Simulation summary

We ran r2SCAN on WRuN (P4/nmm) (+2.4% uniaxial strain along [100], other dimensions held) and found that its mean distance to the nearest neighbour is 2.320 Å, its shortest distance from N to its first shell of neighbours is 2.134 Å and its longest distance from N to its first shell of neighbours is 2.230 Å.
When RuNiAgAl (F4̄3m) is calculated with PBE, the elastic constant C44 is 76.69 GPa, the Drude plasma energy (mean over directions) is 4.182 eV, the resistivity times mean free path, ρλ (mean over directions) is 8.323 10⁻¹⁶ Ω m² and the Poisson's ratio (Hill average) is 0.387.
We ran PBE on Ga₄SeS₃ (P3m1) (+1.5% equibiaxial strain in (0001), other strain components zero) and found that its mean electron mass is 0.17 m_e.
When FeCo₂ (P6̄m2) (at 8 GPa) is calculated with LDA, the calculated band gap is 0.0 eV.
When TaWCo₄ (F4̄3m) (spin-restricted) is calculated with LDA, the density of states within about 0.2 eV of the Fermi level is 1.728 states/eV per atom.
Measurements on unstrained RbOs2O6 (Fd-3m) find a volume of 14.37 Å³/atom (300 K, diffraction). We ran PET-MAD-S 1.6 (machine-learned potential) on RbOs2O6 (Fd-3m) (-1.5% uniaxial strain along [001]) and found that its volume is 14 Å³/atom.
We ran PBEsol on Li6CoSn2 (P-62m) (on the lattice of Li6CoBi2) (remark: doubtful) and found that its density of states within about 0.2 eV of the Fermi level is 0.827 states/eV per atom.
We ran PBE+D3(BJ) on TiSn3S8 (Pm) and found that its volume is 22 Å³/atom.
When LaSi₂TaO₈ (I4̄m2) (at 7.5 GPa) is calculated with PBEsol, the lattice constant a is 6.769 Å, the lattice constant c is 5.933 Å, the density is 6.157 g/cm³, the mean distance to the nearest neighbour is 1.725 Å, the shortest distance from Ta to its first shell of neighbours is 2.102 Å and the longest distance from Ta to its first shell of neighbours is 2.142 Å.
When unstrained Ga0.5In0.5Sb (alloy, F-43m) is measured, the band gap is 0.34 eV. When InGaSb₂ (P3m1) (+2% isotropic strain within the (0001) plane) is calculated with PBEsol, the calculated band gap is 0.0 eV.
When an atomically thin sheet of TaMoSe₄ (-1.5% in-plane uniaxial strain perpendicular to the shortest lattice vector) is calculated with rev-vdW-DF2, the work function is 5.6 eV.
When YSc₄In₂N₇ (Cm) (uniaxial strain ∥ [010]: +3.6%, transverse dimensions constant) is calculated with MACE-MPA-0+D3(BJ) (machine-learned potential), the energy relative to the unstrained cell is 17.49 meV/atom and the uniaxial stress, positive in tension is 12.37 GPa.
We ran PET-OMat-S (machine-learned potential) on Mn6IrNiN2 (P4/mmm) and found that its volume is 11 Å³/atom.
When ZrTi2GeO8 (P2) is calculated with PBE (remark: doubtful), the hole mass (harmonic mean over directions) is 3.800 m_e.
Experiment gives CrN (Fm-3m) a volume of 8.92 Å³/atom (diffraction). When CrN (chromium mononitride) (I4/mmm) is calculated with MACE-MPA-0 (machine-learned potential), the volume is 9 Å³/atom.
When NiAl₆ (R3̄m) is calculated with PBEsol, the lattice constant a is 2.815 Å, the lattice constant c is 46.04 Å, the density is 3.478 g/cm³, the mean distance to the nearest neighbour is 2.659 Å, the shortest distance from Al to its first shell of neighbours is 2.450 Å and the longest distance from Al to its first shell of neighbours is 2.874 Å.